Simulation summary

crystal; symmetry; case; functional; remark; result; measured
rhombohedral SnIn2BaO6; R3, #146; -; PBEsol; doubtful; static k value 14.2; -
tetragonal LaSrSi4; I-4m2, #119; -; r2SCAN; -; resistivity ρ at 300 K 28.0 uOhm cm; -
tetragonal Al2ScSi; I4/mmm, #139; -; r2SCAN; -; resistivity ρ at 300 K 10.9 uOhm cm; -
HfMnPt2; I4/mmm; -; r2SCAN; -; calculated bandgap energy 0.00 eV; -
Rb2K2SeS; Pmn21; +0.5% biaxial strain in the (010) plane; r2SCAN; -; "unit-cell edge length a 5.116 Å; b 8.357 Å; c-axis lattice parameter 9.682 Å; calculated density 2.890 g/cm³; nearest-neighbor distance averaged over all atoms 3.271 Å; minimum first-shell distance around K 3.167 Å"; -
tetragonal W3Si4; I4/mmm, #139; -; HSE06; -; softest optical mode frequency at q = 0 (negative if unstable) 132.7 cm-1; -
rhombohedral SnSc2P; R-3m, #166; -; HSE06; -; "C13 56.00 GPa; C33 152.2 GPa; C44 49.01 GPa; isotropic Poisson ratio (VRH) 0.269; longitudinal wave velocity of the polycrystalline aggregate 5.541 km s⁻¹; speed of sound (shear waves, polycrystal) 3.116 km s⁻¹"; -
Hf2AlN MAX phase; P63/mmc; -; PBEsol; -; softest optical mode frequency at q = 0 (negative if unstable) 58.62 cm-1; -
orthorhombic InTi3; Pmmn, #59; -; LDA; -; near-Fermi-level density of states (DOS, window half-width ≈ 0.2 eV) 0.963 states/eV per atom; -
orthorhombic AgPdSc; Cmcm, #63; -; PET-MAD-S 1.6 (machine-learned potential); -; volume per atom 17.6 Å³ per atom; -
TaTiVN3; P-6; -; SevenNet-0 (machine-learned potential); -; volume per atom 10.8 Å³ per atom; -
NiCu2; P-3m1; -; PBEsol; -; "near-Fermi-level density of states (DOS, window half-width ≈ 0.2 eV) 0.598 states/eV per atom; mean carrier speed at the Fermi energy 4.712 10⁵ m/s; polarization-averaged intraband plasma energy 6.018 eV; ω_p (basal plane) 6.171 eV; intraband plasma energy for polarisation parallel to the c axis 5.700 eV; ρ × λ (directional average) 7.123 10⁻¹⁶ Ω m²"; -
orthorhombic Sn3PtLa2; Imm2, #44; -; r2SCAN; -; "calculated density 8.120 g/cm³; nearest-neighbor distance averaged over all atoms 2.885 Å; unit-cell edge length a 4.498 Å; b 4.606 Å; c-axis lattice parameter 16.36 Å; Sn-site bond length averaged over the 3 nearest neighbours 2.718 Å"; -
hexagonal CuBaAs; P-6m2, #187; -; PET-OMat-S (machine-learned potential); -; "Voigt–Reuss–Hill shear modulus 30.42 GPa; polycrystalline Young's modulus (Hill) 76.04 GPa; C11 103.4 GPa; C12 33.04 GPa; C13 24.48 GPa; C33 88.03 GPa"; -
monoclinic CdBa2B2O6; C2/m, #12; +3% uniaxial strain along [010]; GW (G₀W₀@HSE06); -; calculated bandgap energy 5.91 eV; -
monoclinic SnMgAg2S3Se; Cm, #8; -; PET-OMAD-S+D3(BJ) (machine-learned potential); -; bulk modulus 61 GPa; -
monoclinic Mo2WHfSe8; C2, #5; -; SCAN; doubtful: it includes the strain energy of another functional's geometry; E_f -0.70 eV per atom; -
AgAlSe2; P3m1; +0.5% uniaxial strain along [1-100]; HSE06; -; volume per atom 21.5 Å³ per atom; unstrained AgAlSe2 (I-42d): volume = 23.83 Å³/atom (diffraction)
hexagonal Al2Ti6C; P-62m, #189; -; HSE06; -; softest optical mode frequency at q = 0 (negative if unstable) 133.1 cm-1; -
rhombohedral ZnHgCd2S4; R3m, #160; +3% uniaxial strain along [1-100]; PBEsol; -; "ΔE vs. the undeformed cell 3.521 meV/atom; applied uniaxial stress (σ > 0 for tension) 1.645 GPa"; -
monoclinic CuTa5; P2/m, #10; -; LDA; -; near-Fermi-level density of states (DOS, window half-width ≈ 0.4 eV) 0.780 states/eV per atom; -
trigonal Al3Ti3Si2C4; P-3m1, #164; -; PBEsol; -; bulk modulus 162 GPa; -
rhombohedral Mg2HgCd2S5; R3m, #160; -; r2SCAN; -; softest optical mode frequency at q = 0 (negative if unstable) 24.60 cm-1; -
orthorhombic GaAgSeTe; I2_12_12_1, #24; -; TPSSh; -; calculated direct band gap 1.084 eV; -